Computed values

| Formula | Symmetry | System | measured | Method | Remark | Result |
|---|---|---|---|---|---|---|
| CsCl-type RuSi | Pm-3m | +3% biaxial strain in the (110) plane | unstrained RuSi (β, B2, Pm-3m): density 8.5 g/cm³ | DFT-PBEsol | - | density ρ 8.416 g/cm³; average nearest-neighbor distance 2.503 Å; shortest Ru–neighbor distance in the first coordination shell 2.503 Å; longest Ru–neighbour distance in the first coordination sphere 2.596 Å; strain along the (110) plane normal -2.590 % |
| V3AgZn8 | P4/mmm | - | - | DFT-PBE | doubtful | density ρ 7.475 g/cm³; average nearest-neighbor distance 2.718 Å; lattice parameter a 3.877 Å; lattice parameter c 11.58 Å; mean distance between the silver site and the 12 closest atoms 2.764 Å |
| Ta-Au compound TaAu₇ | #229 | - | - | DFT-PBE | - | density ρ 18.04 g/cm³; average nearest-neighbor distance 2.857 Å; lattice parameter a 6.597 Å; mean distance between the tantalum site and the 8 closest atoms 2.857 Å |
| Ti-Mo-Re compound TiMoRe₂ | #225 | (110)-plane biaxial strain: -1% | - | DFT-PBE | - | density ρ 14.22 g/cm³; average nearest-neighbor distance 2.678 Å; shortest Mo–neighbor distance in the first coordination shell 2.679 Å; longest Mo–neighbour distance in the first coordination sphere 2.711 Å; strain along the (110) plane normal 0.815 % |
| barium aluminum tin oxide (BaAl₂SnO₆) | #155 | - | - | DFT-PBEsol | - | density ρ 6.090 g/cm³; average nearest-neighbor distance 2.001 Å; lattice parameter a 5.353 Å; lattice parameter c 13.38 Å; mean distance between the tin site and the 3 closest atoms 2.060 Å |
| cubic CdF₂ | - | - | density 6.33 g/cm³ (298 K), a = 5.388 Å | DFT (LDA) | - | density ρ 6.724 g/cm³; average nearest-neighbor distance 2.293 Å; lattice parameter a 5.296 Å; mean distance between the cadmium site and the 8 closest atoms 2.293 Å |
| InB₃N₃P | #25 | - | - | PBE+D3(BJ) | - | density ρ 3.605 g/cm³; average nearest-neighbor distance 1.586 Å; lattice parameter a 2.857 Å; cell length b 6.710 Å; lattice parameter c 5.292 Å; mean distance between the indium site and the 3 closest atoms 1.960 Å |
| Sb₂ScAlO₆ | #12 | - | - | DFT-PBEsol | - | density ρ 5.500 g/cm³; average nearest-neighbor distance 1.953 Å; lattice parameter a 6.035 Å; cell length b 5.423 Å; lattice parameter c 7.593 Å; conventional unit cell angle β 91.48 degrees |